We ran r2SCAN on Mo15Cs2S19 (space group R-3c, no. 167) and found that its cell volume per atom is 20.8 Å3/atom. As measured, Mo15Cs2S19 (R-3c) has a volume of 20.42 Å³/atom (293 K, diffraction).
We ran r2SCAN on GaPtZr6 (space group Pm-3, no. 200) and found that its zirconium 4d density of states at the Fermi energy per eV per zirconium atom is 1.27, its platinum 5d density of states at the Fermi energy per eV per platinum atom is 0.23, its gallium 4s density of states at the Fermi energy per eV per gallium atom is 0.038 and its gallium 4p density of states at the Fermi energy per eV per gallium atom is 0.17.
We ran r2SCAN+rVV10 shifted to the HSE06 gap on Na3HgAs (space group P21/m) and found that its zero-frequency electronic refractive index is 3.69, its high-frequency dielectric constant ε_∞ is 13.6, its n at 589 nm is 3.76, its long-wavelength Δn is 0.465, its optical anisotropy Δn (589 nm) is 0.187 and its threshold energy for direct absorption of 1 per micrometer is 0.59 eV.
We ran r2SCAN on Ga2CuY2 (space group C2/m, no. 12) and found that its elastic tensor component C46 is 5.8 GPa.
When Pd2Ni7La3 (space group R-3m, no. 166) is calculated with r2SCAN, the ρλ along the worst axis is 30.1 ×10⁻¹⁶ Ω m².
When CuAs2Cl (space group R3m) is calculated with r2SCAN+rVV10, the hole effective mass m_h* in the (001) plane is 1.8 m₀ and the hole effective mass along c is 0.63 m₀.
We ran HSE06 on GaGeO3 (space group P-31m, no. 162) and found that its calculated min. direct gap is 4.03 eV and its calculated band gap including spin-orbit coupling is 3.93 eV.
When GaTa2 (space group I4/mcm, no. 140) is calculated with r2SCAN, the R(450 nm) is 51 %, the R(550 nm) is 52 %, the R(633 nm) is 53 % and the R(650 nm) is 52 %.
We ran r2SCAN on Tl3Ba4Li (space group R-3m, no. 166) and found that its abs(m_spin) on Tl (SOC) is 0.28 μB.
We ran r2SCAN+rVV10 on Ga4SnSe7 (space group Pc) and found that its formation energy from the elements is -0.66 eV per atom.
We ran r2SCAN+U+rVV10 on UCuI6 (space group C2, no. 5) and found that its formation energy from the elements is -0.78 eV per atom.
We ran r2SCAN+U shifted to the HSE06 gap on YVW2O8 (space group P2/c) and found that its calculated absorption onset energy minus bandgap is 0.10 eV, its threshold energy for direct absorption of 10 per micrometer is 2.32 eV, its direct contribution to the absorption coefficient at 589 nm is 6.3 per μm and its maximum theoretical PV efficiency for a 0.5-micrometer-thick absorber (direct absorption only) is 27.6 %.
When In5FeZr (space group P4/mmm, no. 123) is calculated with r2SCAN, the ρλ along the worst axis is 24.8 ×10⁻¹⁶ Ω m².
When WV2Nb8 (space group C2/m, no. 12) is calculated with r2SCAN, the DOS at the Fermi level (SOC included) is 1.06 per eV per atom and the spin-orbit-corrected cohesive energy E_coh is 6.13 eV per atom.
We ran r2SCAN on Gd5Y11O24 (space group P1) and found that its net magnetization is 0.17 μ_B/atom.
When ThRa6O8 (space group Fm-3m, no. 225) is calculated with r2SCAN, the cell volume per atom is 24.0 Å3/atom.